{"formula": "orthorhombic Ba1 P10", "sg": "Cmc2₁", "case": "substitutional Pb impurity at the P site (site 6 of 8), 1 in 60", "xc": "HSE06", "theoretical maximum gap around the Fermi energy [eV]": 1.059, "theoretical highest occupied to lowest unoccupied eigenvalue gap [eV]": 0.000}
{"formula": "tetragonal ordered PbS₀.₅Se₀.₅", "sg": "P4/mmm", "xc": "r2SCAN", "theoretical maximum gap around the Fermi energy [eV]": 0.565, "theoretical highest occupied to lowest unoccupied eigenvalue gap [eV]": 0.565, "experimental value": "PbS0.5Se0.5 (alloy, Fm-3m): band gap = 0.33 eV (300 K)"}
{"formula": "ZrTiSe4", "sg": "P2/m", "case": "Zn substituting for Ti, 1 in 4", "xc": "rVV10", "density of states N(E) averaged over approximately EF ± 0.4 eV [states/eV per atom]": 0.372}
{"formula": "hexagonal Bi2 Pt1 Sr6", "sg": "P6̄2m", "case": "substitutional Hf impurity at the Sr site (11-fold site), 1 in 18", "xc": "HSE06", "density of states N(E) averaged over approximately EF ± 0.4 eV [states/eV per atom]": 0.446}